Relaxed structures from a DFT study of Sc on Sb's site in Sb2Se3 (Pnma)

They can include metastable forms and reference structures, such as a clean host or a free molecule. Learned potentials proposed many of the starting structures, and made any amorphous part.

A periodic cell (Sb23ScSe36, charge +2), relaxed in HSE06:
60
Lattice="0 0 -11.609 0 -11.9659 0 -12.0115 0 0" pbc="T T T"
Sc -8.23 -11.115 -11.497
Sb -4.324 -4.961 -11.28
Sb -4.34 -8.962 -11.165
Se -10.361 -9.193 -11.094
Se -10.461 -5.015 -10.982
Sb -4.421 -0.959 -10.98
Se -10.449 -0.906 -11.042
Se -6.715 -9.032 -10.062
Se -6.637 -5.005 -10.107
Se -6.816 -0.936 -10.021
Sb -11.641 -10.978 -9.629
Sb -11.498 -6.988 -9.552
Sb -11.556 -3.068 -9.54
Se -3.525 -7.029 -9.429
Se -3.621 -2.873 -9.388
Se -3.526 -10.963 -9.315
Se -9.512 -10.989 -8.082
Se -9.373 -7.035 -8.061
Se -9.415 -2.971 -8.054
Sb -5.679 -6.847 -7.931
Sb -5.683 -11.027 -7.799
Sb -5.704 -2.933 -7.633
Se -0.485 -5.025 -7.54
Se -0.584 -8.963 -7.332
Se -0.581 -1.005 -7.318
Se -4.485 -8.919 -6.53
Se -4.447 -4.938 -6.53
Se -4.511 -0.956 -6.372
Sb -10.248 -8.99 -6.257
Sb -10.221 -4.989 -6.298
Sb -10.248 -1.028 -6.251
Sb -1.653 -10.964 -5.47
Sb -1.694 -6.976 -5.35
Sb -1.717 -2.948 -5.358
Se -7.549 -10.948 -5.185
Se -7.57 -7.007 -5.123
Se -7.522 -2.992 -5.103
Se -11.34 -10.974 -4.379
Se -11.324 -6.945 -4.404
Se -11.327 -3.043 -4.431
Sb -6.058 -8.961 -4.347
Se -2.449 -8.939 -3.661
Sb -6.407 -4.977 -3.743
Se -2.461 -1.005 -3.656
Sb -6.505 -0.933 -3.656
Se -2.461 -4.97 -3.6
Se -8.535 -5.059 -2.215
Se -8.645 -0.972 -2.103
Sb -0.368 -8.946 -2.007
Sb -0.371 -4.945 -1.959
Sb -0.357 -0.958 -2.015
Se -7.919 -9.399 -1.897
Se -5.991 -10.701 -1.48
Se -5.462 -2.994 -1.474
Se -5.344 -6.961 -1.379
Se -1.582 -10.932 -0.75
Se -1.513 -2.926 -0.654
Se -1.507 -6.96 -0.642
Sb -7.88 -3.038 -0.553
Sb -7.65 -7.042 -0.225

A periodic cell (Sb23ScSe36), relaxed in HSE06:
60
Lattice="0 0 -11.609 0 -11.9659 0 -12.0115 0 0" pbc="T T T"
Sb -4.315 -8.986 -11.26
Sb -4.326 -0.948 -11.248
Sb -4.298 -4.965 -11.147
Se -10.456 -9.042 -10.956
Se -10.494 -5.021 -10.953
Se -10.483 -1.021 -10.953
Se -6.705 -9.068 -10.242
Se -6.711 -0.889 -10.235
Se -6.647 -4.987 -10.11
Sb -11.646 -11.005 -9.614
Sb -11.606 -7.016 -9.583
Sb -11.63 -3.033 -9.574
Se -3.517 -10.959 -9.43
Se -3.522 -7.015 -9.418
Se -3.548 -2.946 -9.402
Se -9.531 -10.983 -8.009
Se -9.478 -7.008 -8.026
Se -9.493 -2.997 -8.029
Sb -5.587 -10.942 -7.776
Sb -5.61 -6.958 -7.801
Sb -5.635 -2.975 -7.779
Se -0.624 -8.972 -7.267
Se -0.612 -4.992 -7.306
Se -0.629 -0.994 -7.266
Se -4.502 -4.959 -6.458
Se -4.469 -8.951 -6.432
Se -4.481 -0.97 -6.433
Sb -10.268 -5.007 -6.26
Sb -10.274 -8.996 -6.233
Sb -10.278 -1.02 -6.236
Sb -1.715 -10.943 -5.365
Sb -1.712 -6.977 -5.352
Sb -1.716 -2.957 -5.349
Se -7.558 -10.99 -5.162
Se -7.548 -7.013 -5.16
Se -7.562 -2.992 -5.159
Se -11.363 -10.973 -4.337
Se -11.366 -6.96 -4.333
Se -11.365 -3.016 -4.341
Sb -6.456 -9.016 -3.753
Sb -6.463 -5.006 -3.8
Sb -6.463 -1 -3.755
Se -2.473 -8.954 -3.578
Se -2.497 -4.974 -3.583
Se -2.469 -0.984 -3.585
Se -8.556 -4.986 -2.212
Se -8.518 -9.081 -2.109
Se -8.522 -0.901 -2.099
Sb -0.337 -8.931 -2.008
Sb -0.391 -4.949 -1.987
Sb -0.339 -0.97 -2
Se -5.212 -10.965 -1.621
Se -5.422 -6.968 -1.492
Se -5.426 -3 -1.484
Se -1.466 -10.93 -0.649
Se -1.514 -6.962 -0.639
Se -1.522 -2.934 -0.639
Sc -7.457 -10.968 -0.451
Sb -7.771 -7.016 -0.432
Sb -7.779 -2.973 -0.435

A periodic cell (Sb23ScSe36, charge +2), relaxed in DD-RSH-CAM:
60
Lattice="0 0 -11.609 0 -11.9659 0 -12.0115 0 0" pbc="T T T"
Sc -8.234 -11.118 -11.492
Sb -4.314 -4.961 -11.275
Sb -4.332 -8.964 -11.169
Se -10.36 -9.196 -11.103
Se -10.46 -5.014 -10.988
Sb -4.418 -0.96 -10.984
Se -10.453 -0.907 -11.047
Se -6.717 -9.037 -10.059
Se -6.64 -5.001 -10.102
Se -6.819 -0.939 -10.013
Sb -11.66 -10.978 -9.63
Sb -11.508 -6.99 -9.555
Sb -11.571 -3.066 -9.542
Se -3.518 -7.027 -9.426
Se -3.612 -2.876 -9.381
Se -3.516 -10.963 -9.313
Se -9.511 -10.989 -8.094
Se -9.37 -7.034 -8.067
Se -9.415 -2.973 -8.062
Sb -5.686 -6.849 -7.931
Sb -5.687 -11.025 -7.798
Sb -5.713 -2.934 -7.624
Se -0.496 -5.026 -7.541
Se -0.587 -8.963 -7.338
Se -0.584 -1.004 -7.325
Se -4.472 -8.917 -6.533
Se -4.446 -4.939 -6.522
Se -4.51 -0.954 -6.362
Sb -10.242 -8.99 -6.256
Sb -10.215 -4.989 -6.298
Sb -10.242 -1.028 -6.252
Sb -1.661 -10.964 -5.466
Sb -1.698 -6.975 -5.351
Sb -1.723 -2.949 -5.358
Se -7.551 -10.945 -5.194
Se -7.57 -7.004 -5.132
Se -7.527 -2.994 -5.109
Se -11.336 -10.975 -4.374
Se -11.32 -6.947 -4.398
Se -11.324 -3.041 -4.426
Sb -6.055 -8.958 -4.342
Se -2.457 -8.941 -3.654
Sb -6.397 -4.978 -3.744
Sb -6.501 -0.931 -3.66
Se -2.465 -4.97 -3.593
Se -2.467 -1.002 -3.648
Se -8.54 -5.064 -2.221
Se -8.65 -0.966 -2.102
Sb -0.36 -8.945 -2.005
Sb -0.358 -4.943 -1.953
Sb -0.346 -0.956 -2.013
Se -7.918 -9.405 -1.901
Se -5.989 -10.705 -1.484
Se -5.458 -2.99 -1.483
Se -5.34 -6.959 -1.388
Se -1.582 -10.93 -0.743
Se -1.505 -6.957 -0.634
Se -1.513 -2.924 -0.646
Sb -7.882 -3.039 -0.549
Sb -7.656 -7.042 -0.232

A periodic cell (Sb23ScSe36), relaxed in DD-RSH-CAM:
60
Lattice="0 0 -11.609 0 -11.9659 0 -12.0115 0 0" pbc="T T T"
Sb -4.308 -8.986 -11.262
Sb -4.316 -0.95 -11.252
Sb -4.292 -4.965 -11.15
Se -10.449 -9.046 -10.965
Se -10.492 -5.024 -10.962
Se -10.477 -1.022 -10.961
Se -6.706 -9.07 -10.236
Se -6.709 -0.886 -10.23
Se -6.646 -4.987 -10.1
Sb -11.657 -11.006 -9.625
Sb -11.616 -7.019 -9.594
Sb -11.642 -3.033 -9.585
Se -3.513 -10.959 -9.423
Se -3.519 -7.016 -9.41
Se -3.545 -2.945 -9.394
Se -9.534 -10.983 -8.016
Se -9.482 -7.008 -8.033
Se -9.498 -2.997 -8.037
Sb -5.595 -10.942 -7.768
Sb -5.618 -6.957 -7.791
Sb -5.644 -2.975 -7.769
Se -0.623 -8.972 -7.279
Se -0.61 -4.992 -7.317
Se -0.628 -0.994 -7.278
Se -4.468 -8.95 -6.421
Se -4.498 -4.959 -6.449
Se -4.479 -0.968 -6.423
Sb -10.262 -5.006 -6.255
Sb -10.269 -8.996 -6.229
Sb -10.273 -1.02 -6.231
Sb -1.72 -10.944 -5.37
Sb -1.718 -6.977 -5.358
Sb -1.722 -2.958 -5.353
Se -7.56 -10.99 -5.172
Se -7.55 -7.014 -5.17
Se -7.565 -2.992 -5.168
Se -11.365 -10.973 -4.325
Se -11.369 -6.961 -4.322
Se -11.366 -3.015 -4.33
Sb -6.448 -9.016 -3.76
Sb -6.455 -5.007 -3.808
Sb -6.455 -0.999 -3.763
Se -2.469 -8.954 -3.571
Se -2.494 -4.974 -3.576
Se -2.465 -0.983 -3.578
Se -8.559 -4.985 -2.22
Se -8.521 -9.085 -2.114
Se -8.525 -0.897 -2.103
Sb -0.325 -8.931 -1.998
Sb -0.381 -4.948 -1.976
Sb -0.327 -0.969 -1.989
Se -5.216 -10.965 -1.629
Se -5.422 -6.968 -1.502
Se -5.427 -3 -1.494
Se -1.469 -10.93 -0.641
Se -1.515 -6.961 -0.63
Se -1.525 -2.933 -0.63
Sc -7.468 -10.967 -0.447
Sb -7.777 -7.014 -0.429
Sb -7.785 -2.973 -0.431
